Simulation summary

We ran TPSS on PdNi3Si4 (space group Pm) (+3.6% uniaxial strain along [001]) and found that its computed VBM–CBM gap is 0.0 eV. When zinc blende HgSe is calculated with B3PW91, the computed VBM–CBM gap is 0.0 eV. Experiment gives it a band gap of 0.0 eV (zero-gap material). We ran HSE06@PBE on Li<sub>2</sub>NbBiO<sub>6</sub> (space group R-3) ((0001)-plane biaxial strain: +4.5%) and found that its computed VBM–CBM gap is 2.1 eV. When c-BN is calculated with HSE06@PBE, the computed VBM–CBM gap is 5.9 eV. In the lab, BN (F-43m) shows a band gap of 6.4 eV (zincblende, 300 K). We ran HSE on 4H-SnS<sub>2</sub> (space group P6<sub>3</sub>mc) and found that its computed VBM–CBM gap is 1.9 eV. Experiment gives it a band gap of 2.22 eV (4-layer polytype, optical absorption). We ran GGA-PBE on HfMo<sub>2</sub>C<sub>2</sub>Si (space group P3m1) (same cell size and shape as HfTa<sub>2</sub>C<sub>2</sub>Si) and found that its computed VBM–CBM gap is 0.0 eV. When wurtzite GaP (space group P6<sub>3</sub>mc) is calculated with GW (G0W0@PBE), the computed VBM–CBM gap is 2.1 eV. As measured, GaP (P63mc) has a band gap of 2.19 eV (nanostructure, film, 10 K, photoluminescence excitation). We ran HSE06@PBE on ZnTe (space group P6<sub>3</sub>mc) ((0001)-plane biaxial strain: -2%) and found that its computed VBM–CBM gap is 2.2 eV. Experiment gives unstrained ZnTe (cubic, F-43m) a band gap of 2.25 eV (300 K). We ran LDA on Ag<sub>2</sub>PdGe (space group P3m1) (under an applied pressure of 5 GPa) and found that its computed VBM–CBM gap is 0.0 eV. We ran PBE+U on MgHfO3 (space group I4/mcm) and found that its computed VBM–CBM gap is 2.1 eV. We ran GGA-PBEsol on α-Ta<sub>2</sub>C ((0001)-plane biaxial strain: -0.5%) and found that its computed VBM–CBM gap is 0.0 eV. As measured, unstrained Ta2C (P-3m1) has a band gap of 0 eV (a metal, no gap). When Ti<sub>3</sub>Pt<sub>3</sub>GeSi<sub>2</sub> (space group P-6) (same cell size and shape as Ti<sub>3</sub>Co<sub>3</sub>GeSi<sub>2</sub>) is calculated with revPBE, the computed VBM–CBM gap is 0.0 eV. We ran r²SCANh on Ba<sub>2</sub>TiSnO<sub>6</sub> (space group Pmm2) ((001)-plane biaxial strain: +0.75%) and found that its computed VBM–CBM gap is 3.1 eV. When YSc<sub>2</sub>Ga<sub>3</sub>N<sub>6</sub> (space group P3m1) (under an applied pressure of 6 GPa) is calculated with GGA-PBEsol, the computed VBM–CBM gap is 0.7 eV. We ran vdW-DF-C09 on CdAg (space group Pm-3m) and found that its computed VBM–CBM gap is 0.0 eV. In the lab, it shows a band gap of 0 eV (metallic, no gap). When cubic double perovskite Ba<sub>2</sub>BiTaO<sub>6</sub> (-1% strain applied along the [001] axis) is calculated with HSE06@PBE, the computed VBM–CBM gap is 3.8 eV. In experiments on Ba2BiTaO6 (R-3), the band gap is 3.2 eV (film, 40 nm, optical absorption). When Be<sub>3</sub>CdO<sub>4</sub> (space group Pm) (same cell size and shape as Be<sub>3</sub>ZnO<sub>4</sub>) is calculated with GW (G0W0@PBE), the computed VBM–CBM gap is 4.5 eV. When HfVSSe<sub>3</sub> (space group P3m1) is calculated with HSE, the computed VBM–CBM gap is 0.0 eV. When a sheet of WMoReS6 (-1.2% uniaxial strain in its plane, at right angles to a shortest lattice vector) is calculated with r²SCAN, the computed VBM–CBM gap is 0.0 eV. When SrPbSiGeO6 (space group Pmmm) is calculated with GW (G0W0@PBE), the computed VBM–CBM gap is 2.4 eV. We ran GGA-PBEsol on ScInAlN3 (space group P3m1) and found that its computed VBM–CBM gap is 1.6 eV. We ran GGA-PBE on GaYN<sub>2</sub> (space group P4/mmm) and found that its computed VBM–CBM gap is 0.0 eV. When InSc3N4 (space group P-6m2) (+2.25% shear strain between [11-20] and [0001]) is calculated with r²SCAN+D3(BJ), the computed VBM–CBM gap is 1.7 eV. When SrAl<sub>2</sub>ZrO<sub>6</sub> (space group R32) (under an applied pressure of 12 GPa) is calculated with HSE, the computed VBM–CBM gap is 5.1 eV. We ran HSE on Ti2CO2 (space group I-4m2) and found that its computed VBM–CBM gap is 1.8 eV. We ran PBEsol+D3(BJ) on InGaSSe (space group R3m) ((0001)-plane biaxial strain: +1.6%) and found that its computed VBM–CBM gap is 0.4 eV. When ZnSe is calculated with WC, the computed VBM–CBM gap is 1.2 eV. In experiments on ZnSe (F-43m), the band gap is 2.67 eV (300 K, direct). When KNa<sub>2</sub>BN<sub>2</sub> (space group I4/mmm) is calculated with GGA-PBEsol, the computed VBM–CBM gap is 1.9 eV. We ran r²SCAN on Ta<sub>2</sub>MoVC<sub>4</sub> (space group R-3m) (+1.5% biaxial (0001) strain at constant perpendicular cell length) and found that its computed VBM–CBM gap is 0.0 eV. We ran GGA-PBEsol on TiMoN<sub>2</sub> (space group P3m1) ((10-10)-plane biaxial strain: -4.5%) and found that its computed VBM–CBM gap is 0.0 eV. When WTaCN (space group Pm) ((001)-plane biaxial strain: +4.5%) is calculated with GGA-PBEsol, the computed VBM–CBM gap is 0.0 eV. When Pb3Sn3STe5 (space group Pmmm) (+1.5% uniaxial strain along [001]) is calculated with GGA-PBE, the computed VBM–CBM gap is 0.0 eV.